When ordered GeSe0.5S0.5 (Pmc21, #26) is calculated with HSE06, the calculated band gap Eg is 1.60 eV. Measurements on GeSe0.5S0.5 (alloy, Pnma) find a band gap of 1.28 eV (optical absorption).
When K2TiO3 (Pnma, #62) is calculated with DD-r2SCANH, the calculated band gap Eg is 6.97 eV.
We ran DD-r2SCANH on alpha-Li3BN2 and found that its calculated band gap Eg is 5.88 eV.
When RbInTe (Pnma, #62) is calculated with HSE06+D3, the calculated band gap Eg is 1.13 eV.
We ran G0W0 with spin-orbit coupling on CaCd2Te3 (Cc) and found that its calculated band gap Eg is 2.41 eV.
We ran r2SCAN on Sc6As5S (C2/m, #12) and found that its calculated band gap Eg is 0.00 eV.
When LiCuAl2Te4 (I-4, #82) is calculated with r2SCAN, the calculated band gap Eg is 2.03 eV.
When Mg2Ge3O8 (P4332, #212) is calculated with HSEsol, the calculated band gap Eg is 5.51 eV.
When CuAlSeS (I212121, #24) is calculated with r2SCAN, the calculated band gap Eg is 1.82 eV.
We ran r2SCAN on scheelite-type KOsO4 and found that its calculated band gap Eg is 0.53 eV.
We ran HSE06 on Cd15MnO16 (Im-3m, #229) and found that its calculated band gap Eg is 0.25 eV.
When luzonite-type In0.75Ga0.25As (P-43m, #215) is calculated with HSE06, the calculated band gap Eg is 0.58 eV. As measured, In0.75Ga0.25As (alloy, F-43m) has a band gap of 0.57 eV (12 K, band-to-band photoluminescence peak).